{"formula": "LiPt2Zn", "sg": "#187", "xc": "DFT (r2SCAN)", "density [g cm⁻³]": 13.53, "E_compound − E_competing phases [meV atom⁻¹]": 144, "cohesive energy (E_coh) [eV atom⁻¹]": 4.10, "density of states at the Fermi energy [per eV per atom]": 0.46}
{"formula": "NaCuSe", "sg": "#129", "xc": "DFT (r2SCAN)", "magnetic moment [Bohr magnetons per atom]": 0.00}
{"formula": "YMoGe", "sg": "#129", "xc": "DFT (r2SCAN)", "largest site-resolved magnetic moment [μ_B]": 0.14, "magnetization [T]": 0.08, "absolute spin polarisation at the Fermi level [%]": 54, "energy advantage of parallel spin alignment over the best alternative arrangement [meV per magnetic atom]": 30.4}
{"formula": "NaTh2N3", "sg": "Immm", "xc": "r²SCAN+rVV10", "density [g cm⁻³]": 8.65, "E_compound − E_competing phases [meV atom⁻¹]": -52, "cohesive energy (E_coh) [eV atom⁻¹]": 6.28}
{"formula": "K3NaF4", "sg": "#166", "xc": "DFT (r2SCAN)", "remark": "without LO-TO splitting", "maximum zone-center phonon frequency (no LO-TO splitting) [cm^-1]": 339}
{"formula": "RbInH3", "sg": "Pm-3m", "xc": "DFT (r2SCAN)", "E_f [eV atom⁻¹]": -0.04}
{"formula": "NaZnNbO4", "sg": "P3", "xc": "DFT (r2SCAN)", "magnetic moment [Bohr magnetons per atom]": 0.00}
{"formula": "LaOS", "sg": "#64", "xc": "DFT (r2SCAN)", "modulus of rigidity (G) [GPa]": 43, "modulus of elasticity in tension [GPa]": 111}
{"formula": "LiSeH", "sg": "#9", "xc": "r²SCAN+rVV10", "calculated smallest direct band-gap energy Eg,dir [eV]": 3.19}
{"formula": "cubic tin telluride", "xc": "DFT (r2SCAN)", "average volume per atom [Å³ per atom]": 32.4, "experimental value": "volume 31.45 Å³/atom (diffraction)"}
{"formula": "La3Be2Ga3WO14", "sg": "#150", "xc": "DFT-PBEsol", "average volume per atom [Å³ per atom]": 12.2}
{"formula": "rubidium dititanate", "sg": "#12", "xc": "hybrid DFT (HSE06)", "magnetic moment [Bohr magnetons per atom]": 0.00}
{"formula": "LiZr2Te3", "sg": "#160", "xc": "DFT (r2SCAN)", "average volume per atom [Å³ per atom]": 24.7}
{"formula": "FeNiP4", "sg": "#10", "xc": "r²SCAN+rVV10", "remark": "the magnetic order is undecided", "magnetic moment [Bohr magnetons per atom]": 0.00}
{"formula": "Bi2CI2", "sg": "#164", "xc": "r²SCAN+rVV10", "average volume per atom [Å³ per atom]": 28.5}
{"formula": "Li3WO3N", "sg": "#160", "xc": "DFT (r2SCAN)", "E_f [eV atom⁻¹]": -1.96}